Compound & Space group & System & Functional & Result & lab value \\
\hline
RbNa8Ga3P6 & Pnma & - & r2SCAN & magnetic moment 0.00 μB/atom & - \\
thorium oxycarbonate & No. 38 & - & r²SCAN, of the electrons alone & birefringence 0.129; refractive index 1.965 & - \\
BeI$_{2}$Cl$_{4}$ & No. 81 & - & rev-vdW-DF2 & formation energy -0.73 eV/atom & - \\
sodium tantalate & No. 161 & - & r2SCAN & magnetic moment 0.00 μB/atom & - \\
Ti$_{2}$AsSe & No. 187 & - & PBEsol & density 6.21 g/cm³; states at Fermi level 0.77 per eV per atom & - \\
MgPtSi & Pnma & - & r2SCAN & formation energy -0.67 eV/atom & - \\
Hf$_{2}$Ta$_{5}$In & No. 123 & - & r2SCAN & volume 19.4 Å³/atom & - \\
SnF & No. 166 & - & vdW-DF-cx & magnetic moment 0.00 μB/atom & - \\
VOs & No. 221 & - & r2SCAN & formation energy -0.32 eV/atom & - \\
La$_{3}$Au$_{3}$Sb$_{4}$ & No. 220 & - & a learned potential, quasi-harmonic to first order, on a structure that the potential relaxed and DFT didn't & mean linear thermal expansion at 300 K by a learned potential 11.5 10⁻⁶/K; mean linear thermal expansion from 300 to 1000 K by a learned potential 11.7 10⁻⁶/K; mean Grüneisen parameter at 300 K by a learned potential 1.93; thermal pressure coefficient at 300 K by a learned potential 3.04 MPa/K; thermal expansion along a at 300 K by a learned potential 11.5 10⁻⁶/K; thermal expansion along b at 300 K by a learned potential 11.5 10⁻⁶/K & - \\
LaPt & No. 63 & - & phonons alone in r²SCAN, at 300 K & mean free path of electrons at 300 K in r2SCAN 6.5 nm & - \\
barium disilicide & No. 194 & - & PBEsol, quasi-harmonic to first order & mean linear thermal expansion at 300 K by PBEsol 11.5 10⁻⁶/K; mean linear thermal expansion from 300 to 1000 K by PBEsol 12.3 10⁻⁶/K; mean Grüneisen parameter at 300 K by PBEsol 1.25; thermal pressure coefficient at 300 K by PBEsol 1.95 MPa/K & BaSi2 (Pnma): linear thermal expansion coefficient = 8.2 10⁻⁶/K (293 to 923 K) \\
NaAuF4 & P4/mbm & - & r2SCAN & energy above competing phases 18 meV/atom & - \\
Mg$_{2}$Hg & No. 62 & - & r2SCAN & formation energy -0.23 eV/atom & Mg2Hg (phase not stated): formation enthalpy = -79.9 kJ/mol, or -0.276 eV/atom (298 K, Knudsen effusion mass spectrometry) \\
W$_{2}$O$_{5}$Cl$_{2}$ & No. 12 & gap: HSE06 & the Bethe-Salpeter equation (on r²SCAN's bands) & binding energy of the lowest singlet exciton by the Bethe-Salpeter equation 0.784 eV; height of the first bright exciton above the lowest singlet 422 meV; total oscillator strength of the first bright exciton 0.43 per nm³; height of the lowest singlet exciton above the lowest triplet 229.5 meV & - \\
Cd$_{7}$In$_{2}$Te$_{10}$ & No. 5 & - & r²SCAN+rVV10 & electron effective mass 0.12 m_e & - \\
ordered GaI$_{0.5}$Br$_{0.5}$ & No. 38 & - & r²SCAN+rVV10 & magnetic moment 0.00 μB/atom & - \\
Li$_{2}$ZnIn & No. 216 & - & r²SCAN+rVV10 & width of the clear window above the lowest plasmon 0.21 eV; width of the hyperbolic range of photon energy 0.00 eV; chroma C* 54; lightness L* 57; redness a* 48; yellowness b* -26 & - \\
monoclinic zinc molybdate & - & - & r²SCAN+D4 & volume 10.8 Å³/atom & ZnMoO4 (P-1): volume = 14.27 Å³/atom (diffraction) \\
Fe2C & Pnnm & - & r2SCAN & volume 9.5 Å³/atom & - \\
BaSrNi2O6 & P-6m2 & - & r²SCAN+U+rVV10 & formation energy -1.86 eV/atom & - \\
Rb$_{3}$TeO$_{3}$F$_{3}$ & No. 146 & - & HSE06 & theoretical band gap 4.67 eV & - \\
DyZnSn & No. 194 & - & a learned potential, quasi-harmonic to first order, on a structure that the potential relaxed and DFT didn't & mean linear thermal expansion at 300 K by a learned potential 12.1 10⁻⁶/K; mean linear thermal expansion from 300 to 1000 K by a learned potential 12.4 10⁻⁶/K; mean Grüneisen parameter at 300 K by a learned potential 1.44; thermal pressure coefficient at 300 K by a learned potential 2.53 MPa/K; thermal expansion along a at 300 K by a learned potential 10.6 10⁻⁶/K; thermal expansion along b at 300 K by a learned potential 10.6 10⁻⁶/K & - \\
SeIBr & No. 8 & gap: HSE06, wavelength: 589, thickness: 500 & r²SCAN with independent particles and HSE06's gap, at long wavelengths & long-wave refractive index by independent particles 2.98; long-wave birefringence by independent particles 1.683 & - \\
Na$_{4}$MgW$_{3}$O$_{12}$ & No. 9 & - & r²SCAN+rVV10 & magnetic moment 0.00 μB/atom & - \\
Ruddlesden–Popper Ba$_{3}$Sn$_{2}$O$_{7}$ & - & - & HSE06 & theoretical band gap 3.61 eV & - \\
chalcopyrite copper aluminum ditelluride & - & - & r2SCAN & static dielectric constant 10.1 & - \\
NaRhS$_{2}$ & No. 160 & - & HSE06 & theoretical band gap 1.99 eV & - \\
lithium carbonate & No. 36 & - & HSE06 & theoretical band gap 7.32 eV & Li2CO3 (C2/c): optical gap = 7.5 eV (roughly, between 7.1 and 7.6 eV by the onset's assumed shape, at 295 K, by reflection electron energy loss spectroscopy) \\
Ti$_{4}$NbN$_{5}$ & No. 87 & - & r2SCAN & density 6.04 g/cm³; energy above competing phases 39 meV/atom; cohesive energy 6.69 eV/atom; states at Fermi level 0.35 per eV per atom & - \\
thallium magnesium chloride & No. 221 & - & r²SCAN+rVV10 & magnetic moment 0.00 μB/atom & - \\
CaZnSb$_{2}$ & No. 139 & - & r²SCAN+rVV10 & volume 25.3 Å³/atom & - \\